[DFT-r2SCAN] intermetallic NiRhSn4 (P4/mmm): resistivity at 300 K = 14.2 μΩ cm
[r2SCAN+rVV10] zinc tantalum oxide (ZnTa2O6) (P42/mnm), (103) facet: surface energy = 1.50 J/m²
[HSE06, on the structure from r2SCAN] AgZn(SeO4)2 (C2/m): electronic permittivity = 3.75
[DFT-HSE06] yttrium copper tungsten oxide (YCuW2O8) (P2/c): static permittivity = 16.6
[DFT-r2SCAN] CsCl-type MgY: shear modulus = 26 GPa, Young's modulus = 66 GPa [measured: shear modulus = 26.8 GPa (Voigt average from measured stiffnesses)]
[DFT-r2SCAN] Hg2BeTe3 (Cc), (22-1) surface: surface energy = 0.27 J/m²
[Meep, on r2SCAN] erbium silicide (ErSi) (Cmcm): wire grid's extinction ratio at 365 nm = 32.8 dB, wire grid's transmittance at 365 nm = 65 %
[Boltzmann transport with scattering in proportion to the density of states (r2SCAN's bands fitted to HSE06's, with spin-orbit coupling)] chalcopyrite SnCdP2, temperature: 600, bands: hse06, doping: 21: Seebeck coefficient with 10²¹ holes per cm³ at 600 K, with scattering in proportion to the density of states = 45 μV/K
[DFT-r2SCAN] cadmium beryllium sulfide (CdBeS2) (Pna21), (210) facet: surface energy = 0.50 J/m²
[DFT-HSE06] GaZnPS (R3m): theoretical least direct gap = 2.85 eV
[AMSET without the carriers' screening of phonons (r2SCAN's bands fitted to HSE06's, with spin-orbit coupling)] silver cadmium aluminum telluride (AgCdAlTe3) (I-42d), temperature: 600, bands: hse06, carriers: electrons, doping: 19: Seebeck coefficient with 10¹⁹ electrons per cm³ at 600 K by AMSET = -150 μV/K
[r2SCAN+rVV10] ordered Sn0.5Si0.5Te(010) surface (Pm): surface energy = 0.35 J/m²
[DFT-HSE06] Pd2Se3 (Pmmn): theoretical band gap = 0.89 eV
[r2SCAN+rVV10, averaged at 300 K] magnesium aluminum selenide (MgAl2Se4) (R-3m): mean hole mass = 2.18 mₑ
[first-order quasi-harmonic phonons in HSE06 (with r2SCAN's k-mesh correction)] CuAu-ordered GaAs0.5P0.5: share of the positive part of the expansion at 300 K that modes with a negative Grüneisen parameter cancel, by HSE06 = 9 %
[r2SCAN+U] BaCo2(AsO4)2 (P-3): shear modulus = 16 GPa, Young's modulus = 46 GPa
[r2SCAN+D4] CdI2-type RhTe2: volume = 24.1 Å³ per atom [measured: RhTe2 (Pa-3): volume = 22.27 Å³/atom (diffraction)]
[DFT-r2SCAN] sodium indium selenide (NaInSe2) (R-3m): electronic permittivity = 6.48
[DFT-r2SCAN] MgSr2Ge2N2(101) surface (P21/m): work function = 2.67 eV
[HSEsol] cesium tin phosphide (Cs2SnP2) (Ibam) (remark: without LO-TO splitting): top optical phonon = 341 cm⁻¹
[DFT-r2SCAN] lanthanum telluride (La2Te) (I4/mmm): energy of formation = -1.21 eV per atom
[the Bethe-Salpeter equation for an X-ray absorption spectrum (on r2SCAN's bands)] Ca2BaSi3O9 (P-1) (remark: at one of O's 9 sites): cross-section at the first peak of the O K edge by the Bethe-Salpeter equation = 1.86 Mb
[DFT-r2SCAN] intermetallic Ti7Al6(01-12) surface (R-3m): work function = 4.02 eV
[DFT-r2SCAN] manganese nickel germanide (Mn2Ni5Ge) (Pbam): density = 8.50 g/cm³, energy above competing phases = -1 meV/atom, cohesive energy = 4.47 eV/atom, states at Fermi level = 0.37 per eV per atom
[DFT-PBEsol] titanium molybdenum telluride (Ti4MoTe4) (I4/m), (120) facet: work function = 3.64 eV
[r2SCAN+U] thallium manganese fluoride (Tl2Mn3F8) (C2/m) (remark: the magnetic order is undecided): net moment = 1.15 μB per atom
[DFT-r2SCAN] Zr5InPb3 (P63/mcm): shear modulus = 61 GPa, Young's modulus = 153 GPa
[r2SCAN+rVV10] LiGeNbO5 (Pnma): density = 4.32 g/cm³, energy above competing phases = 28 meV/atom, cohesive energy = 5.79 eV/atom
[DFT-r2SCAN] intermetallic MnFeGa(210) surface (Pnma): work function = 4.52 eV
[r2SCANh] lutetium copper oxide (LuCuO2) (R-3m): theoretical least direct gap = 3.76 eV, theoretical band gap with spin-orbit coupling = 3.58 eV, density = 7.77 g/cm³, energy above competing phases = 16 meV/atom
[DFT-r2SCAN] Sc6SeS5 (C2/m): density = 3.88 g/cm³, energy above competing phases = 31 meV/atom, cohesive energy = 5.51 eV/atom, states at Fermi level = 0.47 per eV per atom
[DFT-r2SCAN] RbPaO3 (Pm-3m), (100) surface (remark: may be polar): surface energy = 1.37 J/m²